Simulation summary

At the PBEsol level, monoclinic Cs2HgCl4 (P21) (+1.6% biaxial strain in the (010) plane, other dimensions held) shows an average electron effective mass of 0.65 m₀.

According to PBEsol, monoclinic Ta3WSi8 (C2) has a formation energy from the elements of -0.26 eV/atom.

At the LDA level, monoclinic CoPt2RuSi4 (Pm) shows a magnetic moment of 0.00 μB per atom.

At the PBE level, monoclinic Ge3Si (C2/m) (-1% biaxial strain in the (001) plane) shows an average volume per atom of 22.7 Å3/atom.

According to PBEsol, a sheet of Hf3SnS8 (on the lattice of SnPt3S8) has an EA of 6.27 eV.

According to PET-OMAD-S (machine-learned potential), monoclinic ZrSi2O6 (C2) (+2% uniaxial strain along [100]) has an average volume per atom of 15.8 Å3/atom.

According to PET-MAD-S 1.6 (machine-learned potential), rhombohedral ZrMoCSi (R3m) has a frequency of the lowest Γ-point optical mode (negative values denote imaginary frequencies) of 175.0 cm-1.

According to PBE, a 2D sheet of PtTe2 has an EA of 4.04 eV.

According to PBEsol, rock-salt YbSe (+3% biaxial strain in the (001) plane) has a total (electronic + ionic) dielectric constant of 13.5.

At the r2SCAN level, trigonal Ti5NbN6 (P-3m1) shows a formation energy from the elements of -1.84 eV/atom.

According to PBEsol, trigonal YScInN3 (P3m1) has a mass density of 6.353 g/cm^3, a mean nearest-neighbour distance of 2.306 angstrom, an a-axis lattice constant of 3.322 angstrom, a length of lattice vector c of 7.950 angstrom and a mean bond length between the In site and its 6 nearest neighbours of 2.342 angstrom.

At the vdW-DF-C09 level, tetragonal Cs2FCl (P4/mbm) (on the lattice of Cs2FBr) shows a calculated direct gap Eg,dir of 4.742 eV.

At the PBE+D3(BJ) level, 1T-SnSe2 (P-3m1) (+1% uniaxial strain along [11-20]) shows a frequency of the lowest Γ-point optical mode (negative values denote imaginary frequencies) of 123.3 cm-1.

At the PBEsol level, orthorhombic TiWMoSi6 (Fmm2) shows a formation energy from the elements of -0.53 eV/atom.

At the PBEsol level, rhombohedral CuZr (R-3m) shows an electronic DOS in a window of about ±0.2 eV centered on the Fermi energy of 1.072 states/eV per atom, an average Fermi velocity of 3.951 10⁵ m/s and a total energy with respect to the Cm structure of 339.1 meV per atom.

At the PBEsol level, monoclinic Hf2TiVO8 (P2) shows a shortest Hf nearest-neighbour distance of 2.033 angstrom and a maximum first-shell bond length around hafnium of 2.092 angstrom.

At the r2SCAN level, rhombohedral Li7TaO6 (R3) (+1% biaxial strain in the (0001) plane) shows a mh* (harmonic average over directions) of 1.211 m₀.

At the PBE+D4 level, BiSbS3 (R3m) shows a formation energy from the elements of -0.38 eV/atom.

At the HSE06 level, cubic Rb2TaNbO6 (Fm-3m) shows a calculated Eg of 2.97 eV.

At the r2SCAN level, wurtzite MgSe (P63mc) shows an average volume per atom of 26.2 Å3/atom.

According to PBE, tetragonal SrCaRuO4 (I4mm) (remark: doubtful) has a magnetic moment of 0.04 μB per atom.

At the HSE06 level, tetragonal Zn5S4Te (I-4m2) shows a calculated direct gap Eg,dir of 2.112 eV.

At the LDA level, cubic Mn3AlGe (Pm-3m) (at 10 GPa) (remark: doubtful) shows an average volume per atom of 14.6 Å3/atom.

According to LAK, L12 AuCu3 (Pm-3m) has an average volume per atom of 13.9 Å3/atom. Experimentally, it has a volume of 13.08 Å³/atom (diffraction).